Simulation summary

The (001) surface of Ga2SiO5 (P-1) was studied in DFT (r2SCAN), where its surface energy per unit area equals 0.95 J m⁻².
hexagonal CoPd2Ag (No. 187) was studied in DFT (r2SCAN), where its V/N equals 14.7 Å3/atom.
Within hybrid DFT (HSE06), orthorhombic MgZnS2 (No. 31) is found to have a net magnetic moment μ of 0.00 μB/atom.
Within the Boltzmann equation for a metal (r²SCAN, scaled by Ziman's formula, with PBEsol's spin-orbit correction), monoclinic Hf2ZrTaB4 (No. 6) (spin-orbit: if heavy) is found to have an electrical resistivity due to phonon scattering at 77 K in the Ziman approximation, using r2SCAN with any correction for spin-orbit interaction of 1.74 μΩ-cm.
an O3-NaCoO2(10-17) slab (spin-restricted) was studied in r²SCAN+rVV10, where its surface energy per unit area equals 1.53 J m⁻².
Within DFT (r2SCAN), the (001) surface of SrCuP3 (P212121) is found to have a surface energy per unit area of 0.60 J m⁻².
Within DFT (r2SCAN), rhombohedral MgSn2WO6 (No. 146) is found to have a net magnetic moment μ of 0.00 μB/atom.
hexagonal W2Si3As3S4 (No. 174) was studied in hybrid DFT (HSE06), where its calculated minimum direct band gap equals 1.66 eV.
Within DFT (r2SCAN), Mg3Cd3In (R3) is found to have an enthalpy of formation of -0.06 eV atom⁻¹.
Ba2TiO4 (Fmm2) was studied in DFT (r2SCAN) (remark: without LO-TO splitting), where its ω_max(Γ) equals 533 1/cm.
monoclinic K2InGaSn4 (No. 4) was studied in r²SCAN+rVV10, where its lattice thermal conductivity along the most conductive direction at 300 K (BTE, r2SCAN) equals 1.46 W/mK.
α-ZnAl2S4 was studied in r²SCAN+rVV10, averaged at 300 K, where its avg. m_h* equals 0.73 m_e.
orthorhombic CaSiN2 was studied in MPB, on r²SCAN with the gap of HSE06, where its shortest wavelength with anomalous dispersion in a waveguide equals 607 nm.
Within hybrid DFT (HSE06), orthorhombic BaTa2Se4 (No. 57) is found to have a calculated minimum direct band gap of 1.01 eV and a mass per unit volume of 7.80 g/cm3.
Within DFT (PBEsol), D022 TaNi3 (No. 139) is found to have a V/N of 11.9 Å3/atom. Measurements on it find a volume of 12.26 Å³/atom (diffraction).
Within revTPSS, fluorite-type CoSi2 (No. 225) is found to have a mass per unit volume of 5.12 g/cm3 and a DOS at the Fermi level of 0.33 per eV per atom. Measurements on it find a density of 4.95 g/cm³ (cubic).
Within a learned potential, in random cells that it relaxed and DFT didn't, MnGeO4 (Cmmm) (pair: Ge Mn) is found to have an E_ord (MLIP energies, cells relaxed with the MLIP and not DFT) of 1 meV per atom.
orthorhombic CaC7 (No. 65) was studied in DFT (PBEsol), where its net magnetic moment μ equals 0.00 μB/atom.
orthorhombic WMoO4 (No. 65) (temperature: 300) was studied in r²SCAN+U, where its relative weight of four-phonon processes in the scattering of heat-conducting phonons at 300 K (r2SCAN+U Boltzmann transport) equals 3.2 %, its thermal-conductivity-weighted median phonon mean free path Λ_50 at 300 K (Boltzmann transport, r2SCAN with Hubbard U) equals 71.3 nm and its enhancement of lattice thermal conductivity by isotopic purification at 300 K (r2SCAN+U) equals 3.2 %.
Within Boltzmann equation in r²SCAN, with O's mass set to 32, tetragonal La2O2Te (No. 139) (temperature: 300, mass of: O, mass: 32.0) is found to have a share of κ_lat due to interband phonon tunnelling at 300 K (r2SCAN, Boltzmann equation, mass substitution on one element) of 1.34 %, a r2SCAN BTE 4ph share of heat-carrying phonon scattering at T = 300 K with mass substitution on one element of 12.9 %, a κ-weighted median phonon MFP at 300 K with mass substitution on one element (Boltzmann transport, r2SCAN meta-GGA) of 21.1 nm, a κ_ph,a (300 K, r2SCAN BTE, modified mass for one atomic species) of 9.19 W/mK, a b-axis lattice thermal conductivity at 300 K (BTE, r2SCAN) with the atomic mass of one element changed of 9.19 W/mK and a c-axis lattice thermal conductivity at 300 K from the Boltzmann transport equation in r2SCAN with the atomic mass of one element altered of 3.52 W/mK.
Within r²SCAN+rVV10, Cu2In2TiS4 (P42/mcm) is found to have a G of 16 GPa and a Young's modulus E of 42 GPa.
Within r²SCAN, quasi-harmonic to first order, awaruite (FeNi3) is found to have an average linear CTE at 300 K (r2SCAN) of 10.3 ppm/°C, a r²SCAN mean coefficient of linear thermal expansion (CLTE) between 300 and 1000 K of 11.0 ppm/°C, a Grüneisen γ (300 K, r²SCAN) of 1.81 and a r2SCAN thermal pressure coefficient at 300 K of 6.40 MPa/K.
Within DFT (r2SCAN), trigonal Ag2Be6GaAlO10 (No. 164) is found to have a calculated VBM–CBM gap of 2.49 eV.
Within DFT (r2SCAN), the (101) surface of Mo8B3 (P4) is found to have a surface energy per unit area of 3.02 J m⁻².
Within r²SCAN+rVV10, zinc blende MnSe is found to have a G of 14 GPa and a Young's modulus E of 39 GPa.
Within r²SCAN, at 300 K with vibrations, C14 Laves phase DyMg2 (No. 194) is found to have a r2SCAN volume at 300 K including vibrational effects of 26.14 Å3/atom. As measured, it has a volume of 25.53 Å³/atom (diffraction).
Within DFT (r2SCAN), hexagonal Ni3In2Ga (No. 191) is found to have a net magnetic moment μ of 0.00 μB/atom.
Within Meep, on r²SCAN, cubic ScZrFe4 (No. 216) is found to have an ER of the wire-grid polarizer (WGP) at 193 nm of 11.4 dB and a wire grid polarizer transmission (193 nm) of 27 %.
hexagonal ScCoGe (No. 189) (double counting: fixed, bands: r2scan, kelvin: 600) was studied in r²SCAN+DMFT at 600 K with a fixed double counting, paramagnetic, with an assumed rate for phonons (remark: with mostly assumed scattering), where its ρ_DMFT(600 K) equals 71 μΩ-cm.
Within DFT (PBEsol), tetragonal Rb3Zn4As4Br (No. 123) is found to have a compression modulus of 31 GPa.
Within DFT (r2SCAN), hexagonal Na6ZnO4 (No. 186) is found to have a mass per unit volume of 3.12 g/cm3 and a cohesive energy of 3.22 eV atom⁻¹.
orthorhombic InNbO2F2 (No. 29) was studied in r²SCAN+rVV10, where its compression modulus equals 28 GPa.